DFT results

crystal	symmetry	case	experiment	functional	remark	result
wurtzite-derived Zn₂PN₃	-	Hg substitutional on Zn, 6.25% Hg doping	undoped Zn2PN3 (Cmc21): band gap 3.8 eV (powder, 295 K, diffuse reflectance)	DD-PBE0	-	calculated largest Eg near the Fermi energy 3.989 eV; calculated E_LUMO − E_HOMO 3.989 eV
HgZn₂Se₃	No. 9	As substitutional on Se (site 2 of 3), on 1 of 18 sublattice sites	-	HSE06 hybrid DFT	-	calculated largest Eg near the Fermi energy 1.218 eV; calculated E_LUMO − E_HOMO 0.000 eV
CsIrS₂	No. 194	As substitutional on S, on 1 of 16 sublattice sites	-	HSE06 hybrid DFT	doubtful: the cells may be in different spin or electronic states, so their differences needn't come from the stated change	calculated largest Eg near the Fermi energy 0.953 eV; calculated E_LUMO − E_HOMO 0.534 eV; M_tot per cell 1 μB; max. atomic spin moment ms 0.219 μB
Cs₂CuAuCl₆	No. 139	F substitutional on Cl (next to 1 Au), on 1 of 18 sublattice sites	-	HSE06 hybrid DFT	-	calculated largest Eg near the Fermi energy 2.485 eV; calculated E_LUMO − E_HOMO 1.571 eV
CaInGaF₆	No. 149	-	-	HSE06 hybrid DFT	-	calculated largest Eg near the Fermi energy 4.739 eV; calculated E_LUMO − E_HOMO 4.739 eV
stishovite (SiO₂)	No. 136	Na substitutional on Si, 25% Na doping	undoped SiO2 (P42/mnm): optical gap 8.75 eV (single crystal, 290 K, optical absorption threshold)	DFT (PBEsol)	-	calculated largest Eg near the Fermi energy 3.989 eV; calculated E_LUMO − E_HOMO 0.000 eV
cubic diamond (C)	-	Ga at a substitutional site, on 1 of 54 sublattice sites	undoped C (diamond, Fd-3m): band gap 5.48 eV (0 K)	WC	-	calculated largest Eg near the Fermi energy 3.003 eV; calculated E_LUMO − E_HOMO 0.000 eV
Cu2CdSiS3Se	Cm	-	-	DFT-LDA	-	calculated largest Eg near the Fermi energy 0.761 eV; calculated E_LUMO − E_HOMO 0.761 eV
low-cristobalite AlPO₄	-	Pb substitutional on Al, on 1 of 4 sublattice sites	undoped AlPO4 (phase not stated): optical gap 8.1 eV	HSE06@PBE	-	calculated largest Eg near the Fermi energy 4.521 eV; calculated E_LUMO − E_HOMO 1.374 eV; M_tot per cell 1 μB; max. atomic spin moment ms 0.188 μB
CaMg5As4	P-3m1	Al substituting for Mg (site 1 of 3), 1 in 35	-	DD-RSH-CAM	doubtful	calculated largest Eg near the Fermi energy 0.557 eV
BaAl₄O₇	No. 31	-	-	evGW0@r2SCAN	-	calculated largest Eg near the Fermi energy 7.245 eV; calculated E_LUMO − E_HOMO 7.245 eV
GeBi₂Te₄	No. 166	P substitutional on Bi, on 1 of 8 sublattice sites	undoped GeBi2Te4 (R-3m): band gap 0.2 eV	evGW0@r2SCAN	-	calculated largest Eg near the Fermi energy 0.727 eV; calculated E_LUMO − E_HOMO 0.727 eV
AgHS	C2/m	neutral H interstitial, 24-atom cell	-	DFT-LDA	-	calculated largest Eg near the Fermi energy 0.376 eV; calculated E_LUMO − E_HOMO 0.000 eV
AgInSe₂O₈	No. 12	neutral native Se interstitial, 36-atom supercell	-	r2SCAN meta-GGA	-	calculated largest Eg near the Fermi energy 1.558 eV; calculated E_LUMO − E_HOMO 1.558 eV
Cs₂CuAuI₆	No. 139	neutral native Cs interstitial, 30-atom supercell	-	r2SCAN meta-GGA	-	calculated largest Eg near the Fermi energy 1.447 eV; calculated E_LUMO − E_HOMO 0.000 eV
InSnTe	-	Sb substitutional on Sn in a sheet, on 1 of 8 sublattice sites	-	r2SCAN meta-GGA	-	calculated largest Eg near the Fermi energy 0.677 eV; calculated E_LUMO − E_HOMO 0.000 eV